Calculated properties

Experimentally, BaVO3 (Pm-3m) has a = 3.943 Å (295 K, Rietveld analysis of diffraction data). When cubic BaVO3 is calculated with DFT (PBEsol), the lattice parameter along the a axis is 3.898 Å, the mass density is 6.623 g/cm³, the average nearest-neighbour interatomic distance is 2.111 Å, the min. Ba–1NN distance is 2.756 Å and the longest Ba bond length in the first coordination shell is 2.756 Å. We ran EAM (force field) on CoAg4Cu3 in #156 (remark: without LO-TO splitting) and found that its highest-frequency Γ mode without LO–TO splitting is 231 cm-1. When HgZn4S2Se3 in #160 (-2.4% equibiaxial strain in (10-10), other strain components zero) is calculated with DFT (PBEsol), the strain energy E_s is 13.69 meV/atom and the mean biaxial stress (tension positive) is -4.108 GPa. We ran SG4 on ordered Sn0.75Si0.25O2 in #21 and found that its directionally averaged hole effective mass (harmonic mean) is 3.074 m₀. When VMnCoPt in Pmmm is calculated with r2SCAN meta-GGA (remark: doubtful), the net magnetization is 0.70 μB per atom. When HfZrAg in #107 is calculated with PET-MAD-S 1.6 (machine-learned potential) (remark: without LO-TO splitting), the highest-frequency Γ mode without LO–TO splitting is 184 cm-1. We ran rev-vdW-DF2 on Ga4Te2SeS in Pm (-1% uniaxial strain along [010]) (remark: doubtful: the gap is so narrow that the bands may be inverted) and found that its m_e* is 0.14 m₀. We ran HSE06 hybrid DFT on K3AsS4 (potassium thioarsenate) in #217 and found that its mass density is 2.303 g/cm³, its average nearest-neighbour interatomic distance is 2.547 Å, its lattice parameter along the a axis is 7.731 Å and its avg. NN distance at the K site (4 neighbors) is 3.157 Å.